Simulation summary

## KCuVN₂ (P4̄m2, no. 115), -2% uniaxial strain along [110]
PBEsol results
unit-cell edge length a: 3.456 angstrom
c-axis length: 6.172 angstrom
density: 4.091 g cm⁻³
average nearest-neighbor distance: 2.126 angstrom
shortest V–neighbor distance in the first coordination shell: 1.969 angstrom
first-shell V bond distance (max.): 1.969 angstrom

## PbBi (C2/m, no. 12), -1.6% biaxial strain in the (001) plane
PBE results
unit-cell edge length a: 15.69 angstrom
unit-cell parameter b: 4.669 angstrom
c-axis length: 7.741 angstrom
density: 9.843 g cm⁻³
average nearest-neighbor distance: 3.200 angstrom
shortest Pb–neighbor distance in the first coordination shell: 3.183 angstrom

## cubic SrZrO₃, at 4.5 GPa
r2SCAN results
unit-cell edge length a: 4.112 angstrom
density: 5.417 g cm⁻³
average nearest-neighbor distance: 2.226 angstrom
avg. NN distance at the Zr site (6 neighbors): 2.056 angstrom
experimental value: SrZrO3 (cubic perovskite, Pm-3m) at ambient pressure: a = 4.154 Å, density = 5.48 g/cm³ (pycnometry)

## Zn₂GaSi (Fm3̄m, no. 225)
PBE results
unit-cell edge length a: 6.450 angstrom
density: 5.657 g cm⁻³
average nearest-neighbor distance: 2.793 angstrom
shortest Zn–neighbor distance in the first coordination shell: 2.793 angstrom
first-shell Zn bond distance (max.): 2.793 angstrom

## NbPt₂Se₆ (P3̄m1, no. 164)
rev-vdW-DF2 results
unit-cell edge length a: 3.678 angstrom
c-axis length: 16.59 angstrom
density: 8.175 g cm⁻³
average nearest-neighbor distance: 2.560 angstrom
shortest Pt–neighbor distance in the first coordination shell: 2.513 angstrom
first-shell Pt bond distance (max.): 2.519 angstrom

## Hf3ZrO8 (P-42m), +1% biaxial strain in the (001) plane
PBEsol results
unit-cell edge length a: 5.086 angstrom
c-axis length: 5.122 angstrom
density: 9.459 g cm⁻³
average nearest-neighbor distance: 2.065 angstrom
shortest Hf–neighbor distance in the first coordination shell: 2.054 angstrom
first-shell Hf bond distance (max.): 2.069 angstrom

## TaVS₅ (I4mm, no. 107)
PBEsol results
unit-cell edge length a: 6.257 angstrom
c-axis length: 11.10 angstrom
density: 2.997 g cm⁻³
average nearest-neighbor distance: 2.214 angstrom
shortest S–neighbor distance in the first coordination shell: 2.165 angstrom
first-shell S bond distance (max.): 2.338 angstrom

## SnSiO₄ (I4̄, no. 82), +0.5% biaxial strain in the (110) plane
PBEsol results
unit-cell edge length a: 5.263 angstrom
c-axis length: 7.789 angstrom
density: 3.245 g cm⁻³
average nearest-neighbor distance: 1.686 angstrom
shortest O–neighbor distance in the first coordination shell: 1.635 angstrom
first-shell O bond distance (max.): 1.635 angstrom

## InAlPSb (R3m, no. 160), -2% biaxial strain in the (0001) plane
LDA results
unit-cell edge length a: 4.103 angstrom
c-axis length: 21.19 angstrom
density: 4.749 g cm⁻³
average nearest-neighbor distance: 2.516 angstrom
shortest Al–neighbor distance in the first coordination shell: 2.454 angstrom
first-shell Al bond distance (max.): 2.634 angstrom

## InGa₂Al₃As₆ (Pm, no. 6)
PBEsol results
unit-cell edge length a: 7.046 angstrom
unit-cell parameter b: 4.065 angstrom
c-axis length: 9.958 angstrom
density: 4.568 g cm⁻³
average nearest-neighbor distance: 2.471 angstrom
β (conventional cell): 90.05 deg

## Ga₄PAs₃ (R3m, no. 160)
PBE results
unit-cell edge length a: 4.021 angstrom
c-axis length: 39.40 angstrom
density: 4.827 g cm⁻³
average nearest-neighbor distance: 2.446 angstrom
shortest Ga–neighbor distance in the first coordination shell: 2.389 angstrom
first-shell Ga bond distance (max.): 2.489 angstrom

## HfNbTi₂O₈ (Cm, no. 8), +1.6% biaxial strain in the (100) plane
PBEsol results
unit-cell edge length a: 12.26 angstrom
unit-cell parameter b: 3.965 angstrom
c-axis length: 6.782 angstrom
density: 5.244 g cm⁻³
average nearest-neighbor distance: 1.916 angstrom
shortest Hf–neighbor distance in the first coordination shell: 1.994 angstrom

## ScAl₃O₆ (Cm, no. 8), +3.6% biaxial strain in the (100) plane
r2SCAN results
unit-cell edge length a: 11.80 angstrom
unit-cell parameter b: 3.126 angstrom
c-axis length: 5.963 angstrom
density: 3.464 g cm⁻³
average nearest-neighbor distance: 1.829 angstrom
shortest Al–neighbor distance in the first coordination shell: 1.777 angstrom

## HfZrRe₂Si₂ (Amm2, no. 38), -1.5% uniaxial strain along [100]
PBE results
unit-cell edge length a: 6.733 angstrom
unit-cell parameter b: 12.14 angstrom
c-axis length: 7.009 angstrom
density: 12.14 g cm⁻³
average nearest-neighbor distance: 2.588 angstrom
shortest Zr–neighbor distance in the first coordination shell: 2.716 angstrom

## HfGeO₄ (Cmmm, no. 65), -1.6% biaxial strain in the (010) plane
PBEsol results
unit-cell edge length a: 6.395 angstrom
unit-cell parameter b: 6.649 angstrom
c-axis length: 2.995 angstrom
density: 8.219 g cm⁻³
average nearest-neighbor distance: 1.908 angstrom
shortest Ge–neighbor distance in the first coordination shell: 1.852 angstrom

## BiMnO3 (R3m)
rev-vdW-DF2 results
unit-cell edge length a: 5.559 angstrom
c-axis length: 7.030 angstrom
density: 8.258 g cm⁻³
average nearest-neighbor distance: 2.013 angstrom
d_min(Bi–any atom): 2.263 angstrom
experimental value: BiMnO3 (perovskite): density = 8.43 g/cm³ (from unit-cell volume)

## Ba₂LuAg₃O₆ (P4/mmm, no. 123)
PBEsol results
unit-cell edge length a: 4.011 angstrom
c-axis length: 12.32 angstrom
density: 7.279 g cm⁻³
average nearest-neighbor distance: 2.197 angstrom

## LaNiBN (P4/nmm, no. 129)
PBE results
unit-cell edge length a: 3.740 angstrom
c-axis length: 7.498 angstrom
density: 7.042 g cm⁻³
average nearest-neighbor distance: 1.899 angstrom
shortest La–neighbor distance in the first coordination shell: 2.541 angstrom
first-shell La bond distance (max.): 3.066 angstrom
experimental value: a = 3.72 Å (tetragonal)

## Sn3CGe2 (I-4m2), +0.75% biaxial strain in the (001) plane
PBE results
unit-cell edge length a: 4.142 angstrom
c-axis length: 17.58 angstrom
density: 5.651 g cm⁻³
average nearest-neighbor distance: 2.497 angstrom
shortest Ge–neighbor distance in the first coordination shell: 2.630 angstrom
first-shell Ge bond distance (max.): 2.638 angstrom

## Ge₂Sb₂O₅ (P3̄m1, no. 164)
rVV10 results
unit-cell edge length a: 3.501 angstrom
c-axis length: 12.91 angstrom
density: 5.680 g cm⁻³
average nearest-neighbor distance: 2.324 angstrom

## KNa₃MnO₄ (P1̄, no. 2)
PBE+U results
unit-cell edge length a: 5.860 angstrom
unit-cell parameter b: 5.955 angstrom
c-axis length: 8.478 angstrom

## V₂Mo₂O₁₁ (R3̄m, no. 166), -1.5% uniaxial strain along [0001]
PBE+D3(BJ) results
unit-cell edge length a: 5.439 angstrom
c-axis length: 24.47 angstrom
density: 3.733 g cm⁻³
average nearest-neighbor distance: 1.773 angstrom
shortest V–neighbor distance in the first coordination shell: 1.805 angstrom
first-shell V bond distance (max.): 1.927 angstrom

## α-Si₃N₄, -0.5% biaxial strain in the (0001) plane
PBE results
unit-cell edge length a: 7.772 angstrom
c-axis length: 5.678 angstrom
density: 3.137 g cm⁻³
average nearest-neighbor distance: 1.736 angstrom
shortest N–neighbor distance in the first coordination shell: 1.731 angstrom
first-shell N bond distance (max.): 1.759 angstrom
experimental value: unstrained Si3N4 (α, P31c): a = 7.765, c = 5.622 Å, density = 3.2 g/cm³ (300 K)

## WS₃ (P6/mmm, no. 191), at 4 GPa
PBEsol results
unit-cell edge length a: 8.871 angstrom
c-axis length: 4.575 angstrom
density: 4.474 g cm⁻³
average nearest-neighbor distance: 2.295 angstrom
shortest S–neighbor distance in the first coordination shell: 2.287 angstrom
first-shell S bond distance (max.): 2.302 angstrom

## ZrTiSi₄ (Amm2, no. 38), at 12 GPa
PBEsol results
unit-cell edge length a: 3.542 angstrom
unit-cell parameter b: 3.521 angstrom
c-axis length: 13.50 angstrom
density: 4.960 g cm⁻³
average nearest-neighbor distance: 2.480 angstrom
shortest Zr–neighbor distance in the first coordination shell: 2.603 angstrom

## InAl5N6 (P3m1)
PBEsol results
unit-cell edge length a: 3.175 angstrom
c-axis length: 15.46 angstrom
density: 4.108 g cm⁻³
average nearest-neighbor distance: 1.907 angstrom
shortest Al–neighbor distance in the first coordination shell: 1.876 angstrom
first-shell Al bond distance (max.): 1.922 angstrom

## LiSbO₂ (P4mm, no. 99)
rev-vdW-DF2 results
unit-cell edge length a: 3.794 angstrom
density: 4.566 g cm⁻³
average nearest-neighbor distance: 1.997 angstrom
shortest Sb–neighbor distance in the first coordination shell: 2.108 angstrom
first-shell Sb bond distance (max.): 2.108 angstrom

## Pb₈S₂Se₃Te₃ (Pmm2, no. 25), +2% uniaxial strain along [001]
PBE results
unit-cell edge length a: 4.439 angstrom
unit-cell parameter b: 8.877 angstrom
c-axis length: 13.18 angstrom
density: 7.487 g cm⁻³
average nearest-neighbor distance: 2.966 angstrom
shortest Te–neighbor distance in the first coordination shell: 3.092 angstrom

## In₄Al₂P₃As₃ (Pmm2, no. 25)
PBEsol results
unit-cell edge length a: 4.124 angstrom
unit-cell parameter b: 4.141 angstrom
c-axis length: 17.50 angstrom
density: 4.615 g cm⁻³
average nearest-neighbor distance: 2.497 angstrom
shortest P–neighbor distance in the first coordination shell: 2.412 angstrom

## Sr₅Si₃ (I4/mcm, no. 140)
PBE results
unit-cell edge length a: 8.069 angstrom
c-axis length: 15.89 angstrom
density: 3.354 g cm⁻³
average nearest-neighbor distance: 3.093 angstrom
experimental value: a = 8.089, c = 15.733 Å (298 K, diffraction)

## HfWO5 (Pmn21), -2% biaxial strain in the (010) plane
PBE results
unit-cell edge length a: 3.784 angstrom
unit-cell parameter b: 3.986 angstrom
c-axis length: 13.08 angstrom
density: 7.447 g cm⁻³
average nearest-neighbor distance: 1.890 angstrom
shortest Hf–neighbor distance in the first coordination shell: 1.990 angstrom

## KNiAlF6 (Imma)
PBE+U results
unit-cell edge length a: 7.097 angstrom
unit-cell parameter b: 7.131 angstrom
c-axis length: 10.05 angstrom